Computed values

Measurements on CaZrSi2O7 (C2) find a volume of 12.38 Å³/atom (diffraction). At the r2SCAN level, gittinsite (CaZrSi2O7) shows an average volume per atom of 12.4 Å3/atom.
At the r2SCAN level, Zr3TlN in Pm-3m shows a theoretical VBM–CBM gap of 0.00 eV.
According to HSE06 with spin-orbit coupling, RbNa2Bi in Pmmn has a signed inversion gap at the HSE06 level (positive if normal, negative if inverted) of -0.14 eV.
According to r2SCAN, YbAuAl in Pnma has a ΔEf of -0.81 eV per atom.
According to PET-OMAD, Reuss's bound at 300 K (on a structure that the potential relaxed and DFT didn't), half-Heusler TaFeSb has a MLIP-predicted bulk modulus (Reuss average) at room temperature of 174 GPa.
At the r2SCAN level, BaSb2Te5 in P4/mmm shows a density of 6.04 g/cm^3, an energy relative to the most stable decomposition products of 253 meV atom⁻¹, an atomisation energy per atom of 2.68 eV per atom and an electronic density of states at the Fermi level N(EF) of 0.43 per eV per atom.
At the r2SCAN, averaged at 300 K level, CaHI in P4/nmm shows an average hole effective mass of 0.75 m₀.
According to r2SCAN, Pd2CuGa in Cmcm has a magnetization M of 0.00 μ_B/atom.
At the r2SCAN level, ScZr3Ni2 in Cmcm shows an average volume per atom of 18.3 Å3/atom.
According to isotropic Eliashberg theory in PBEsol, ThCuTl in P63mc has a superconducting Tc within the isotropic approximation to Eliashberg theory of 0.0 K.
At the a switching path level, tetragonal SnF2 shows an ideal switching field of 0.0 MV/cm.
At the r2SCAN level, CsLiO in P21/c shows a ΔEf of -1.52 eV per atom.
At the HSE06 level, vacancy-ordered double perovskite Rb2PdCl6 shows a theoretical minimum vertical gap between the valence and conduction bands of 2.29 eV.
At the PET-MAD, quasi-harmonic to first order, on a structure that the potential relaxed and DFT didn't level, ThIrB2 in Pnma shows a MLIP-predicted c-axis CTE at room temperature of 9.0 10⁻⁶/K.
According to r2SCAN, BaZn2GeSi in I4mm has a ρph(300 K) along the best-conducting direction (r2SCAN) of 25.83 μΩ cm, a resistivity anisotropy ρ_max/ρ_min (r2SCAN) of 1.64, a Ziman resistivity ρe-ph at T = 77 K (r²SCAN) of 5.09 μΩ cm, a phonon-limited temperature coefficient of resistivity α (r2SCAN, 300 K) of 0.36 % per K, a Drude mean free time of electrons at room temperature from the r2SCAN functional of 12.6 fs and a ħω_p (r²SCAN) of 3.61 eV.
At the Boltzmann equation in PET-MAD, on a structure that the potential relaxed and DFT didn't level, LiSc3B2O8 in C2/m (temperature: 300) shows a coherence (tunnelling) conductivity normalised to total κL at room temperature (BTE, MLIP force constants) of 11 %, a fractional four-phonon scattering rate Γ4/Γ_tot of heat-carrying phonons at room temperature from the Boltzmann transport equation (BTE) using an ML interatomic potential of 14 % and a phonon MFP at 50% of cumulative κL at room temperature from the Boltzmann transport equation with an MLIP of 12.9 nm.
At the r2SCAN level, K3Sn3BiAs2 in Cmc21 shows a theoretical minimum vertical gap between the valence and conduction bands of 0.49 eV.
According to r2SCAN, averaged at 300 K, Li10Hf2MoN8 in P21 has an average hole effective mass of 0.72 m₀.
According to r2SCAN, CsHS in P4/nmm has an average volume per atom of 26.8 Å3/atom.
According to r2SCAN+rVV10, Ca4IrN3 in Amm2 has an ωp,max/ωp,mid of 18.7.
According to HSE06, Tl2HfSe3 in P21/m has a theoretical minimum vertical gap between the valence and conduction bands of 1.10 eV.
According to r2SCAN, MgZrPt2 in Fm-3m has a ΔEf of -1.03 eV per atom.
At the r2SCAN+D3 level, BeCH4Br2 in Pbcm shows a ΔEf of -0.58 eV per atom.
At the r2SCAN level, Ti2O3(CNO)2 in P-1 shows an optical dielectric constant of 4.76.
According to r2SCAN, Y3Os in Pnma has an average volume per atom of 26.9 Å3/atom.
At the r2SCAN level, SrMn2Sb2 in P-3m1 shows a ΔEf of -0.68 eV per atom.
According to r2SCAN, from the optical spectrum, MoZn3 in Pm-3m has an intraband plasma frequency of 4.02 eV.
According to PBEsol, CaGaGe in P63/mmc has a theoretical VBM–CBM gap of 0.00 eV.
At the r2SCAN+rVV10 level, Li2CeIBr5 in Cm shows a magnetization M of 0.00 μ_B/atom.
According to HSE06, Ge2As2Te5 in P-3m1 has a theoretical VBM–CBM gap of 0.48 eV.
At the PBEsol level, LaScCd2In2 in P3m1 shows a 300 K nanowire resistivity for a square cross section 8 nm on a side of 61.9 μΩ cm.
At the r2SCAN level, Li2SrSiS4 in I-42m (remark: without LO-TO splitting) shows an ω_max(Γ) of 517 cm-1.